Simulation summary

LaRu₂P₂ (lanthanum ruthenium phosphide) (space group I4/mmm), under biaxial strain of +1.2% in the (110) plane
functional: DFT (PBE)
near-Fermi-level density of states (DOS, window half-width ≈ 0.2 eV): 0.558 states/eV per atom
strain-induced change in total energy: 3.789 meV atom⁻¹
average in-plane normal stress (+ tensile, − compressive): 2.965 GPa

Ni2CuSn (space group Fm-3m)
functional: DFT (PBEsol)
near-Fermi-level density of states (DOS, window half-width ≈ 0.2 eV): 0.539 states/eV per atom
mean carrier speed at the Fermi energy: 6.227 10⁵ m/s
elastic stiffness coefficient c11: 170.3 GPa
elastic stiffness coefficient c12: 172.5 GPa
elastic stiffness coefficient c44: 98.84 GPa

HfVO4 (space group Cmmm)
functional: DFT (PBE)
near-Fermi-level density of states (DOS, window half-width ≈ 0.2 eV): 0.499 states/eV per atom
spin polarization around the Fermi energy: 100 %
largest atomic spin magnetic moment: 1.028 μB

LiCaAgAl (space group F-43m), at 2.5 GPa
functional: DFT (PBE)
near-Fermi-level density of states (DOS, window half-width ≈ 0.2 eV): 0.555 states/eV per atom
mean carrier speed at the Fermi energy: 4.691 10⁵ m/s

ZrWS₄ (zirconium tungsten sulfide) (space group P6̄m2), under biaxial strain of +1% in the (0001) plane
functional: DFT-LDA
remark: doubtful: the average over energy may be far from the value at the Fermi level itself, and can even change the other way
near-Fermi-level density of states (DOS, window half-width ≈ 0.2 eV): 0.215 states/eV per atom

Ge1 Si1 Ta1 Ti1 (space group Pmm2)
functional: DFT-LDA
near-Fermi-level density of states (DOS, window half-width ≈ 0.2 eV): 0.550 states/eV per atom

A15 Ta3Au (space group Pm-3n), +1.5% biaxial strain in the (001) plane
functional: rSCAN
near-Fermi-level density of states (DOS, window half-width ≈ 0.2 eV): 1.352 states/eV per atom

Cl1 N1 Ni2 (space group C2), fixed Cu₂NCl cell
functional: DFT (PBEsol)
near-Fermi-level density of states (DOS, window half-width ≈ 0.2 eV): 0.903 states/eV per atom
mean carrier speed at the Fermi energy: 2.078 10⁵ m/s
spin polarization around the Fermi energy: 3.50 %
largest atomic spin magnetic moment: 0.221 μB

Fe2PtNi (space group P2/m)
functional: DFT (PBE)
near-Fermi-level density of states (DOS, window half-width ≈ 0.2 eV): 0.882 states/eV per atom
spin polarization around the Fermi energy: -57.92 %
largest atomic spin magnetic moment: 2.845 μB

intermetallic Pd₂In₃ (space group P3̄m1)
functional: LDA (VWN)
near-Fermi-level density of states (DOS, window half-width ≈ 0.2 eV): 0.291 states/eV per atom

intermetallic FePd (space group Pm3̄m), external pressure of 3 GPa
functional: DFT-LDA
remark: not the ground state
near-Fermi-level density of states (DOS, window half-width ≈ 0.2 eV): 1.483 states/eV per atom
mean carrier speed at the Fermi energy: 2.690 10⁵ m/s
spin polarization around the Fermi energy: -87.10 %
largest atomic spin magnetic moment: 2.841 μB
experiment: FePd (P4/mmm) at ambient pressure: ordered moment = 3.01 μB (for Fe, extrapolated from room temperature to 0 K, by neutron diffraction)

intermetallic TiAl (space group P2/m)
functional: r2SCAN meta-GGA
near-Fermi-level density of states (DOS, window half-width ≈ 0.2 eV): 0.642 states/eV per atom

HfSnTe₄ (hafnium tin telluride) (space group P3m1)
functional: DFT-LDA
near-Fermi-level density of states (DOS, window half-width ≈ 0.2 eV): 0.399 states/eV per atom

F1 Mn1 O5 Sc1 Sr2 (space group Pmmm)
functional: r2SCAN meta-GGA
remark: not the ground state; doubtful
near-Fermi-level density of states (DOS, window half-width ≈ 0.2 eV): 0.078 states/eV per atom
spin polarization around the Fermi energy: 23.94 %

intermetallic W₂Mo (space group Fmmm)
functional: DFT (PBEsol)
near-Fermi-level density of states (DOS, window half-width ≈ 0.2 eV): 0.516 states/eV per atom
mean carrier speed at the Fermi energy: 7.420 10⁵ m/s
isotropically averaged Drude plasma energy: 7.783 eV
direction-averaged ρλ: 7.383 10⁻¹⁶ Ω m²

intermetallic Li₂IrGa (space group F4̄3m)
functional: optB88-vdW
near-Fermi-level density of states (DOS, window half-width ≈ 0.2 eV): 0.296 states/eV per atom
mean carrier speed at the Fermi energy: 8.072 10⁵ m/s

MgYLuGe₂ (magnesium yttrium lutetium germanide) (space group Cmmm)
functional: DFT (PBE)
near-Fermi-level density of states (DOS, window half-width ≈ 0.2 eV): 0.268 states/eV per atom

Cr3Ge (space group Pm-3m), -0.75% biaxial strain in the (111) plane
functional: DFT (PBEsol)
near-Fermi-level density of states (DOS, window half-width ≈ 0.2 eV): 1.411 states/eV per atom
mean carrier speed at the Fermi energy: 2.300 10⁵ m/s
strain-induced change in total energy: 1.460 meV atom⁻¹
average in-plane normal stress (+ tensile, − compressive): -2.431 GPa

In2Te3 (space group R-3m), at 4.5 GPa
functional: r²SCAN+D3(BJ)
near-Fermi-level density of states (DOS, window half-width ≈ 0.2 eV): 0.215 states/eV per atom

W₂N (tungsten nitride) (space group P3̄1m), under biaxial strain of +1% in the (0001) plane
functional: r2SCAN meta-GGA
near-Fermi-level density of states (DOS, window half-width ≈ 0.2 eV): 0.459 states/eV per atom

Ta₂S₅ (tantalum sulfide) (space group I4/mmm)
functional: DFT (PBE)
near-Fermi-level density of states (DOS, window half-width ≈ 0.2 eV): 0.436 states/eV per atom

C1 N1 Nb1 V1 (space group Pmm2)
functional: r2SCAN meta-GGA
near-Fermi-level density of states (DOS, window half-width ≈ 0.2 eV): 0.518 states/eV per atom

intermetallic Hf₅Co₄Ni (space group P4/mmm)
functional: DFT-LDA
near-Fermi-level density of states (DOS, window half-width ≈ 0.2 eV): 0.975 states/eV per atom
largest atomic spin magnetic moment: 0.000 μB

MnN (manganese nitride) (space group P6₃mc), under biaxial strain of +2% in the (0001) plane
functional: WC
near-Fermi-level density of states (DOS, window half-width ≈ 0.2 eV): 0.795 states/eV per atom
mean carrier speed at the Fermi energy: 2.931 10⁵ m/s
spin polarization around the Fermi energy: -48.72 %
largest atomic spin magnetic moment: 1.052 μB
experiment: unstrained MnN (theta-MnN, tetragonally distorted NaCl type, I4/mmm): ordered moment = 3.3 μB (for Mn, 300 K, neutron powder diffraction)

intermetallic Cu₂AuSn (space group Fm3̄m)
functional: DFT (PBEsol)
near-Fermi-level density of states (DOS, window half-width ≈ 0.2 eV): 0.258 states/eV per atom
mean carrier speed at the Fermi energy: 11.01 10⁵ m/s

C1 Na4 S1 Sr1 (space group P6̄m2)
functional: DFT (PBE)
near-Fermi-level density of states (DOS, window half-width ≈ 0.2 eV): 0.183 states/eV per atom

Ge1 Si3 W1 Zr1 (space group Amm2), fixed TaWGeSi₃ cell
functional: DFT-LDA
near-Fermi-level density of states (DOS, window half-width ≈ 0.2 eV): 0.339 states/eV per atom

ordered In₀.₅Al₀.₅Sb (space group Amm2)
functional: r2SCAN meta-GGA
near-Fermi-level density of states (DOS, window half-width ≈ 0.2 eV): 0.419 states/eV per atom
mean carrier speed at the Fermi energy: 7.503 10⁵ m/s

SrRuO3 (space group Imma), +1.5% biaxial strain in the (001) plane
functional: DFT-LDA
near-Fermi-level density of states (DOS, window half-width ≈ 0.2 eV): 0.700 states/eV per atom
spin polarization around the Fermi energy: -13.53 %
largest atomic spin magnetic moment: 1.066 μB
experiment: unstrained SrRuO3 (perovskite, Pnma): ordered moment = 1.4 μB (for Ru, neutron diffraction)

intermetallic LiCdSn (space group P6₃/mmc), fixed LiMgSn cell
functional: WC
remark: doubtful
near-Fermi-level density of states (DOS, window half-width ≈ 0.2 eV): 0.443 states/eV per atom

intermetallic Fe₇Ni (space group Cmmm)
functional: DFT (PBE)
near-Fermi-level density of states (DOS, window half-width ≈ 0.2 eV): 0.999 states/eV per atom
spin polarization around the Fermi energy: 13.40 %
largest atomic spin magnetic moment: 2.485 μB

ordered W₀.₅Mo₀.₅CO (space group Cm), +2% axial strain along [010] at fixed cross-section
functional: PBE+D3(BJ)
near-Fermi-level density of states (DOS, window half-width ≈ 0.2 eV): 0.331 states/eV per atom
strain-induced change in total energy: 5.662 meV atom⁻¹
uniaxial stress (+ tensile, − compressive): 8.568 GPa